Computed values

MgCdInBi (Pmmm)
functional: DFT (PBEsol)
V/N: 25 Å^3/atom

Ba2Ag2SeTeH2 (P4mm), on the lattice of Ba2Ag2SeTeF2
functional: HISS+SOC
calculated Eg^dir: 2.400 eV

ordered GeS1.5Se0.5 (Pm), biaxially strained by +1% in the (100) plane
functional: r2SCAN+rVV10
d_max from Ge to its first coordination shell: 2.532 angstrom
out-of-plane strain normal to (100): -0.719 %

LiN3 (R-3m)
functional: WC
calculated VBM–CBM gap: 3.4 eV

BaGaAlSe4 (P4/nbm)
functional: DFT (PBEsol)
remark: without LO-TO splitting
highest-frequency Γ mode without LO–TO splitting: 390 cm⁻¹

CaSnO3 (R3c)
functional: DFT (r2SCAN)
formation energy from the elements: -2.5 eV/atom

beta-Si3N4, +1.12% shear deformation between [0001] and [11-20]
functional: r2SCAN+D4
calculated VBM–CBM gap: 5.0 eV
measured: unstrained Si3N4 (amorphous): band gap 5.0 eV (298 K)

Rb2AcYTe3S (Pm)
functional: PET-MAD-S 1.6 (machine-learned potential)
bulk modulus K: 28 GPa

D03 Fe3Ge
functional: r2SCAN+rVV10
electronic density of states near the Fermi level (within about 0.2 eV): 0.758 states/eV per atom
mean Fermi velocity ⟨vF⟩: 3.704 10⁵ m/s
spin polarisation in the vicinity of the Fermi level: -49.21 %
highest spin moment of any atom: 2.694 μ_B
measured: Fe3Ge (Pm-3m): ordered moment 2.2 μB (for Fe, by magnetisation measurements)

BaCoIn3 (Pm-3m)
functional: SevenNet-0 (machine-learned potential)
lowest zone-centre optic mode frequency (negative when imaginary): -43.07 cm⁻¹

Ti2NbAl5 (Pmmm)
functional: DFT (LDA)
electronic density of states near the Fermi level (within about 0.2 eV): 0.431 states/eV per atom

cubic BAs (F-43m), +3.6% shear deformation between [110] and [001]
functional: hybrid DFT (HSE06)
calculated Eg^dir: 3.633 eV
measured: unstrained BAs (F-43m): smallest direct gap 4.12 eV (298 K, ellipsometry)